First-principles data

We ran DFT-HSE06 on Mg2SSe (I41/amd, no. 141) and found that its calculated smallest direct gap is 3.194 eV.

We ran rMGGAC on rhombohedral aluminum carbide and found that its calculated smallest direct gap is 2.623 eV.

When HfTl2Cl4Br2 (C2/m, no. 12) is calculated with DFT-HSE06, the calculated smallest direct gap is 4.794 eV and the hole mass (harmonic mean over directions) is 1.484 m_e.

We ran GW (G₀W₀@HSE06) on AlGaSc2N4 (I-4, no. 82) (+3% axial strain in the [110] direction) and found that its calculated smallest direct gap is 4.441 eV.

We ran DFT-r2SCAN on InSiO3 (P-31m, no. 162) (lattice parameters set to InGeO3 values) and found that its calculated smallest direct gap is 1.879 eV.

We ran HSE06+D3(BJ) on C26H12Se8 (P-1, no. 2) (lattice parameters set to C26H12S8 values) and found that its calculated smallest direct gap is 1.827 eV and its hole mass (harmonic mean over directions) is 0.793 m_e.

When Mg2Zn3Se5 (Imm2) is calculated with DFT-HSE06, the calculated smallest direct gap is 2.775 eV.

We ran r2SCANh on CuTeBiSe (R3m, no. 160) and found that its calculated smallest direct gap is 1.419 eV.

When C4H3N3 (Pc) (+3% uniaxial strain along [001]) is calculated with HSE06+D3, the calculated smallest direct gap is 5.660 eV, the energy relative to the unstrained cell is 1.312 meV/atom and the uniaxial stress, positive in tension is 1.286 GPa.

When RhCsS2 (R-3m, no. 166) is calculated with DFT-r2SCAN, the calculated smallest direct gap is 1.486 eV.

We ran DFT-HSE06 on AgHBr2 (I4/mcm, no. 140) and found that its calculated smallest direct gap is 2.879 eV.

When C8H6BrN3O2 (P-1, no. 2) (under 1 GPa pressure) is calculated with HSE06+D3(BJ), the calculated smallest direct gap is 3.917 eV.

We ran LAK on C2H10N2Se5 (P21212, no. 18) and found that its calculated smallest direct gap is 1.076 eV.

We ran evGW0@PBEsol on InAgMgTe3 (Cm, no. 8) and found that its calculated smallest direct gap is 1.232 eV.

We ran DSH on AsS2 (C2/m, no. 12) (uniaxial [010] strain of +2%, laterally clamped) and found that its calculated smallest direct gap is 2.268 eV.

We ran HSE06+D3 on C6H11Cl3O2 (P21/c, no. 14) and found that its calculated smallest direct gap is 7.454 eV.

When Mo3Se4Te2 (P-6m2, no. 187) is calculated with HSE06+D3(BJ), the calculated smallest direct gap is 1.027 eV.

When In3Sc4N7 (I4/mmm, no. 139) ((001) biaxial strain, ε = -1%) is calculated with rSCAN, the calculated smallest direct gap is 0.949 eV.

We ran rVV10 on C16H11N3 (P-1, no. 2) (under 1 GPa pressure) and found that its calculated smallest direct gap is 1.654 eV.

When SnPb4S3Se2 (I4/mmm, no. 139) (-2% axial strain in the [110] direction) is calculated with DFT-HSE06, the calculated smallest direct gap is 0.398 eV, the energy relative to the unstrained cell is 4.953 meV/atom and the uniaxial stress, positive in tension is -2.963 GPa.

When barium metaniobate (Pmma, no. 51) is calculated with DFT-PBEsol, the calculated smallest direct gap is 2.471 eV. Measurements on BaNb2O6 (C2221) find a band gap of 3.84 eV (powder, diffuse reflectance).

We ran LAK on palmierite-type strontium orthovanadate ((10-10) biaxial strain, ε = +1%) and found that its calculated smallest direct gap is 4.486 eV. Experiment gives unstrained Sr3V2O8 (R-3m) a band gap of 3.45 eV (powder, 295 K, UV-visible diffuse reflectance).

When In7Te10 (R32, no. 155) (under 3 GPa pressure) is calculated with GW (G₀W₀@r2SCAN), the calculated smallest direct gap is 1.839 eV.

When Hg2PbSeTe2 (P3m1, no. 156) is calculated with DFT-HSE06, the calculated smallest direct gap is 0.698 eV.

We ran DFT-r2SCAN on TaLa2NaO6 (P21/c, no. 14) ((100) biaxial strain, ε = +0.8%) and found that its calculated smallest direct gap is 4.624 eV.

We ran DFT-r2SCAN on Cu2SiTe3 (Cc, no. 9) and found that its calculated smallest direct gap is 0.478 eV.

We ran MVS on SnHBr3 (P63, no. 173) and found that its calculated smallest direct gap is 4.267 eV.

When CdK4As2 (R-3m, no. 166) is calculated with HISS, the calculated smallest direct gap is 1.488 eV and the hole mass (harmonic mean over directions) is 1.817 m_e.

When Sn3AsO4F3 (P1, no. 1) (lattice parameters set to Ge3AsO4F3 values) is calculated with HSEsol, the calculated smallest direct gap is 4.182 eV.

We ran DFT-PBEsol on BiNa6K6P3 (Cm, no. 8) (remark: doubtful: the gap is so narrow that the bands may be crossed or inverted) and found that its calculated smallest direct gap is 0.115 eV.

We ran DFT-PBEsol on TiZn6O8 (Fm-3m, no. 225) and found that its calculated smallest direct gap is 1.359 eV.

When Ba3HfMn2O9 (P-3m1) (+4.5% shear strain between [0001] and [11-20]) is calculated with DD-r2SCANH, the calculated smallest direct gap is 2.511 eV and the largest spin moment on one atom is 2.889 μB.